{"compound": "1T-TiS2", "space_group": "#164", "system": "Ge atom occupying a Ti lattice site (GeTi), 1 in 9", "method": "rVV10", "density of states N(E) averaged over approximately EF ± 0.4 eV [states/eV per atom]": 0.233}
{"compound": "tetragonal Ca8AuBi5", "space_group": "#82", "system": "neutral Ca-on-Bi antisite (CaBi) (site 2 of 2), 28-atom cell, from the pure elements", "method": "optB86b-vdW", "remark": "doubtful: it includes the strain energy of another functional's geometry", "formation energy [eV]": 3.1}
{"compound": "MgZn3S4", "space_group": "Cm", "system": "(010) surface, 9.6 Å film", "method": "DFT-HSE06", "calculated minimum direct energy gap [eV]": 3.851, "measured": "Zn0.75Mg0.25S (alloy, P63mc): band gap = 3.95 eV (film, 300 K, optical transmission)"}
{"compound": "cubic Mo6PtAg", "space_group": "#200", "system": "Ni atom occupying a Pt lattice site (NiPt), 1 in 4", "method": "DFT-r2SCAN", "density of states N(E) averaged over approximately EF ± 0.4 eV [states/eV per atom]": 0.897}
{"compound": "monoclinic BaN3Cl (010) surface", "space_group": "#11", "system": "4.4 Å film", "method": "DFT-r2SCAN", "E_vac − E_VBM [eV]": 6.4}
{"compound": "Ca2Pd3Ga", "space_group": "R-3m", "system": "neutral Ga-on-Pd antisite, 24-atom cell, from the pure elements", "method": "LAK", "remark": "doubtful: it includes the strain energy of another functional's geometry", "formation energy [eV]": 0.5}
{"compound": "CsCl-type PdIn", "system": "Mn atom occupying an In lattice site (MnIn), 1 in 16", "method": "DFT-r2SCAN", "density of states N(E) averaged over approximately EF ± 0.4 eV [states/eV per atom]": 0.324, "spin polarization P close to the Fermi level [%]": -3.09, "total spin magnetic moment of the cell [μ_B]": 4.746, "maximum local spin moment [μ_B]": 4.429}
{"compound": "monoclinic In5As3S3", "space_group": "#6", "system": "Sn atom occupying an In lattice site (SnIn) (next to 4 As), 1 in 15", "method": "DFT-HSE06", "calculated largest spacing between adjacent energy levels near the Fermi level [eV]": 0.869, "calculated HOMO-LUMO gap [eV]": 0.000}
{"compound": "tetragonal IrRh8 (001) surface", "space_group": "#139", "system": "5.7 Å film", "method": "r2SCAN+D3(BJ)+SOC", "remark": "doubtful: it includes the strain energy of another functional's geometry", "surface formation energy [J m⁻²]": 3.1}
{"compound": "Na2HgSnSe4", "space_group": "I-4", "method": "DFT-r2SCAN", "hole effective mass (harmonic mean over directions) [m0]": 0.554}
{"compound": "La2Rh4ZnGe3", "space_group": "C222", "system": "Si substituting for Ge (4-fold site), 1 in 9", "method": "rev-vdW-DF2", "remark": "doubtful: it includes the strain energy of another functional's geometry", "substitutional energy [eV]": -0.3}
{"compound": "tetragonal EuHBr (100) surface", "space_group": "#129", "system": "4.1 Å film", "method": "DFT-r2SCAN", "remark": "doubtful: it includes the strain energy of another functional's geometry", "surface formation energy [J m⁻²]": 0.4}
{"compound": "monoclinic SrBi2O4", "space_group": "#12", "system": "Na atom occupying a Sr lattice site (NaSr), 1 in 4", "method": "SOGGA", "remark": "doubtful: it includes the strain energy of another functional's geometry", "substitutional energy [eV]": 4.8}
{"compound": "delafossite SmCuO2", "method": "DFT-PBEsol", "magnetic moment [μB per atom]": 1.2}
{"compound": "cubic La2ZnGe", "space_group": "#225", "system": "neutral missing La atom (VLa), 32-atom cell", "method": "DFT-r2SCAN", "remark": "doubtful: the average over energy may be far from the value at the Fermi level itself, and can even change the other way", "density of states N(E) averaged over approximately EF ± 0.4 eV [states/eV per atom]": 0.671}
{"compound": "monoclinic Cu2HgGeSSe3", "space_group": "#8", "system": "Pt atom occupying a Cu lattice site (PtCu), 1 in 8", "method": "DFT-HSE06", "remark": "doubtful: it includes the strain energy of another functional's geometry", "substitutional energy [eV]": 1.7}